Calculated properties

crystal; symmetry; case; measured; method; remark; result
Co2NiCu2; R3m; -1.5% (0001) biaxial strain; -; EAM (force field); -; volume 11.1 Å³/atom
AgPb3; P63/mmc; -; -; DFT-PBEsol; -; volume 26.6 Å³/atom
InGaAl4As6; P3m1; -; -; PET-OMat-S (machine-learned potential); without LO-TO splitting; top optical phonon 369 cm-1
BaCu3Ga4; P4/mmm; -; -; DFT (LDA); -; calculated band gap 0.00 eV
Sn3PbSi; R3m; -; -; LAK; doubtful: it includes the strain energy of another functional's geometry; energy of formation 0.20 eV/atom
Ru3NiSi8; Pmmm; in the unit cell of Co3NiSi8; -; DFT-PBE; -; density of states within about 0.4 eV of the Fermi level 0.336 states/eV per atom
NbW2Mo; Cmm2; -3% biaxial strain in the (010) plane; -; PET-MAD-S 1.6 (machine-learned potential); -; "energy relative to the unstrained cell 32.76 meV/atom; mean in-plane stress, positive in tension -11.01 GPa"
CsO3Cl; R3m; -0.75% (11-20) biaxial strain; unstrained CsO3Cl (R3m): a = 6.424, c = 8.254 Å, density = 3.57 g/cm³; DFT-PBE; -; "lattice constant a 6.455 Å; lattice constant c 8.817 Å; density 3.366 g/cm³; mean distance to the nearest neighbour 1.863 Å; shortest distance from Cl to its first shell of neighbours 1.510 Å; longest distance from Cl to its first shell of neighbours 1.510 Å"
TiPtS2Se2; P-3m1; +1% (0001) biaxial strain; -; GFN1-xTB (tight binding); doubtful: it relaxed to a cell whose proportions differ from the given one's by over 8%; "density of states within about 0.2 eV of the Fermi level 0.814 states/eV per atom; energy relative to the unstrained cell 1.082 meV/atom; mean in-plane stress, positive in tension 1.009 GPa"
HfTiSe4; P-4m2; -; -; rSCAN; -; calculated smallest direct gap 0.326 eV
Sr2ScNbO6; I4/m; -1.5% [100] uniaxial strain; -; WC; doubtful; hole mass (harmonic mean over directions) 2.185 m_e
Au2Ni3Sn2; C2/m; -0.75% [001] uniaxial strain; -; PET-OMat-S (machine-learned potential); -; "energy relative to the unstrained cell 0.306 meV/atom; uniaxial stress, positive in tension -0.760 GPa"
ScBN2; P-6m2; -; -; vdW-DF-cx; -; volume 13.3 Å³/atom
MnCoB2; I-4m2; -; -; DFT-PBEsol; -; energy of formation -0.49 eV/atom
EuPbS2; R-3m; on the lattice of YbPbS2; -; DFT-PBEsol; -; calculated band gap 0.00 eV
Zn3S2Se; P3m1; +3.6% (0001) biaxial strain; -; DFT-PBEsol; -; volume 21.3 Å³/atom
Mg2Cd3Hg3O8; Pm; -; -; DFT-r2SCAN; -; calculated band gap 0.30 eV
YGaAlN3; Cm; uniaxially strained by +3% along [100], zero transverse strain; -; mBJ; -; mean electron mass 0.81 m_e
BaFe2TiO6; R3; -; -; PBE+U; doubtful; mean electron mass 5.14 m_e
Ag2MgHgAs2S6; P1; uniaxially strained by +1.5% along [100], zero transverse strain; -; DFT-r2SCAN; -; "energy relative to the unstrained cell 1.086 meV/atom; uniaxial stress, positive in tension 1.113 GPa"
TiHf2S6; -; sheet; -; DFT-HSE06; -; calculated band gap 1.35 eV
FeNbO2Se2; P2/m; without spin polarization; -; DFT-PBEsol; -; calculated band gap 0.00 eV
CoNi2Al3; P4/mmm; +1% (001) biaxial strain; -; DFT-PBEsol; -; "lattice constant a 2.886 Å; lattice constant c 16.94 Å; density 6.057 g/cm³; mean distance to the nearest neighbour 2.476 Å; shortest distance from Al to its first shell of neighbours 2.461 Å; longest distance from Al to its first shell of neighbours 2.886 Å"
Cs2YAgCl6; Fm-3m; -2% (001) biaxial strain; -; PET-OMAD-S (machine-learned potential); -; "energy relative to the unstrained cell 3.880 meV/atom; mean in-plane stress, positive in tension -1.119 GPa"
Ba2SnPbO6; I4/m; -; -; optB88-vdW; -; volume 15.8 Å³/atom
B2 CoAl; Pm-3m; -; Debye temperature = 630 K (calorimetric, adiabatic low-temperature calorimetry); DFT-r2SCAN; -; "elastic constant C44 161.6 GPa; Poisson's ratio (Hill average) 0.249; longitudinal speed of sound in a polycrystal 7.467 km/s; transverse speed of sound in a polycrystal 4.319 km/s; elastic Debye temperature 637.2 K"
NaNbSeS; P-6m2; -; -; PET-OMAD-S+D3(BJ) (machine-learned potential); -; volume 17.8 Å³/atom
WO3; P4/nmm; -; volume = 13.83 Å³/atom (diffraction); DFT-PBEsol; -; volume 13.9 Å³/atom
rock-salt CsCl; -; -; -; DFT (LDA); -; mean electron mass 0.39 m_e
R-phase BiFeO3; -; at 2 GPa; BiFeO3 (R3c): ordered moment = 3.9 μB (for Fe, give or take 0.2, including the spin that spreads onto neighbouring oxygen, at 5 K, by inelastic neutron scattering, on a single crystal); SCAN; -; largest spin moment on one atom 3.958 μB
NbW3CN3; Cm; -3% (001) biaxial strain; -; DFT-PBE; -; "density of states within about 0.2 eV of the Fermi level 0.363 states/eV per atom; energy relative to the unstrained cell 52.87 meV/atom; mean in-plane stress, positive in tension -27.55 GPa"
Pd; Fm-3m; -; shear modulus = 48.1 GPa (293 K), Young's modulus = 117 GPa (99.5% purity), C11 = 234.1 GPa (fcc, 0 K), C12 = 176 GPa (cubic, single crystal); DFT-PBEsol; -; "density of states within about 0.2 eV of the Fermi level 2.130 states/eV per atom; mean Fermi velocity 2.939 10⁵ m/s; shear modulus (Hill average) 54.03 GPa; Young's modulus (Hill average) 149.1 GPa; elastic constant C11 248.2 GPa; elastic constant C12 185.3 GPa"